Calculations on In3Ga2N5 (Cm) with revPBE0 yield a computed widest gap near the Fermi level of 1.760 eV and a computed gap between filled and empty levels of 1.760 eV.
Calculations on a phosphorus atom occupying an oxygen lattice site (P_O) (next to 1 Te) in gamma-TeO2 (substituted fraction x = 1/16) with r2SCAN0 yield a computed widest gap near the Fermi level of 2.713 eV, a computed gap between filled and empty levels of 2.713 eV, a net spin moment of the cell of 1 μB and a largest spin moment on one atom of 0.394 μB. In experiments on undoped TeO2 (amorphous), the optical gap is 3.37 eV.
Calculations on sulvanite-type NbCu3Te4 with DFT-HSE06 yield a computed widest gap near the Fermi level of 1.591 eV and a computed gap between filled and empty levels of 1.591 eV.
With ωB97X, we obtain for a tellurium atom occupying a selenium lattice site (Te_Se) (site 4 of 7) in Sn3HfSSe7 (P3m1) (substituted fraction x = 1/21) a computed widest gap near the Fermi level of 5.535 eV and a computed gap between filled and empty levels of 5.535 eV.
Calculations on Zn substituting for Cu in Ag2CuTaTe4 (P-42m) (1 in 4) with DD-PBE0 yield a computed widest gap near the Fermi level of 0.964 eV, a computed gap between filled and empty levels of 0.570 eV, a net spin moment of the cell of 0.988 μB and a largest spin moment on one atom of 0.329 μB.
With PBEsol0, we obtain for K2Te5 (C2/m) a computed widest gap near the Fermi level of 1.574 eV and a computed gap between filled and empty levels of 1.574 eV.
Calculations on Ba3SSe2 (C2/c) with DFT-HSE06 yield a computed widest gap near the Fermi level of 2.883 eV and a computed gap between filled and empty levels of 2.883 eV.
With DFT-HSE06, we obtain for Al2In3P3Sb2 (Cm) a computed widest gap near the Fermi level of 1.155 eV and a computed gap between filled and empty levels of 1.155 eV.
Calculations on a bismuth atom occupying a germanium lattice site (Bi_Ge) (site 1 of 2) in SnGeO4 (Pmmm) (substituted fraction x = 1/8) with DFT-r2SCAN yield a computed widest gap near the Fermi level of 0.766 eV and a computed gap between filled and empty levels of 0.000 eV.
With r2SCAN+D4, we obtain for a neutral cadmium antisite on the zinc site (Cd_Zn) (next to 3 S and 1 Se) in Zn3Cd3S2Se4 (P3m1) (48 atoms per supercell) a computed widest gap near the Fermi level of 1.326 eV and a computed gap between filled and empty levels of 1.326 eV.
Calculations on a neutral selenium monovacancy (V_Se) (site 3 of 6) in Ga8TeSe6S (P3m1) (48 atoms per supercell) with HSE06+D3(BJ) yield a computed widest gap near the Fermi level of 0.605 eV and a computed gap between filled and empty levels of 0.605 eV.
With GW (G0W0 from PBEsol), we obtain for a neutral arsenic antisite on the phosphorus site (As_P) (site 2 of 2) in Ga4PAs3 (Pm) (32 atoms per supercell) a computed widest gap near the Fermi level of 1.591 eV and a computed gap between filled and empty levels of 1.591 eV. When Ga4PAs3 (alloy, F-43m) is measured, the band gap is 1.72 eV (film, photoluminescence).
Calculations on an indium atom occupying a germanium lattice site (In_Ge) in SnSrGeO5 (C2/c) (substituted fraction x = 1/4) with DFT-HSE06 yield a computed widest gap near the Fermi level of 2.642 eV, a computed gap between filled and empty levels of 0.872 eV, a net spin moment of the cell of 1 μB and a largest spin moment on one atom of 0.378 μB.
With evGW0@r2SCAN, we obtain for a neutral chromium monovacancy (V_Cr) in CrNa2O4 (I-42m) (28 atoms per supercell) a computed widest gap near the Fermi level of 5.994 eV and a computed gap between filled and empty levels of 5.994 eV.
With HISS, we obtain for a neutral phosphorus monovacancy (V_P) in Cs2GeP2 (Ibam) (30 atoms per supercell) a computed widest gap near the Fermi level of 1.060 eV, a computed gap between filled and empty levels of 1.060 eV, a net spin moment of the cell of 1 μB and a largest spin moment on one atom of 0.177 μB.
With DFT-HSE06, we obtain for neutral oxygen in an interstitial position (O_i) in CdTlAsBr6 (P312) (27 atoms per supercell) a computed widest gap near the Fermi level of 2.341 eV and a computed gap between filled and empty levels of 2.341 eV.
Calculations on Ga substituting for Pd (site 2 of 2) in Ba2CaPd3O6 (Fmmm) (1 in 6) with TASK yield a computed widest gap near the Fermi level of 1.033 eV and a computed gap between filled and empty levels of 1.033 eV.
Calculations on an iridium atom occupying a germanium lattice site (Ir_Ge) in Bi2Ge3O9 (P63/m) (substituted fraction x = 1/6) with DFT-HSE06 yield a computed widest gap near the Fermi level of 2.350 eV, a computed gap between filled and empty levels of 2.350 eV, a net spin moment of the cell of 1 μB and a largest spin moment on one atom of 0.461 μB.
With DFT-HSE06, we obtain for an indium atom occupying a tin lattice site (In_Sn) in orthorhombic SnSrO3 (Pnma) (substituted fraction x = 1/8) a computed widest gap near the Fermi level of 3.594 eV and a computed gap between filled and empty levels of 0.000 eV. Experiment gives undoped SnSrO3 (Pnma) a band gap of 3.9 eV (powder, 295 K, UV-Vis-NIR reflectance).
Calculations on As substituting for Se (site 1 of 5) in HfSSe (P1) (1 in 10) with DFT-PBEsol yield a computed widest gap near the Fermi level of 0.423 eV and a computed gap between filled and empty levels of 0.000 eV.
Calculations on a neutral Hg vacancy in BeHg3Te4 (P-43m) (32-atom cell) with DFT-PBEsol yield a computed widest gap near the Fermi level of 0.260 eV and a computed gap between filled and empty levels of 0.000 eV.
Calculations on wurtzite-derived BeSiN2 with GLLB-SC yield a computed widest gap near the Fermi level of 8.189 eV and a computed gap between filled and empty levels of 8.189 eV.
With r2SCANh, we obtain for Na5CuO2Te (P4/mmm) a computed widest gap near the Fermi level of 2.644 eV and a computed gap between filled and empty levels of 2.644 eV.
Calculations on a sulfur atom occupying an oxygen lattice site (S_O) (3-fold site) in CaH12O6Cl2 (P321) (substituted fraction x = 1/12) with DD-RSH-CAM yield a computed widest gap near the Fermi level of 8.208 eV and a computed gap between filled and empty levels of 8.208 eV.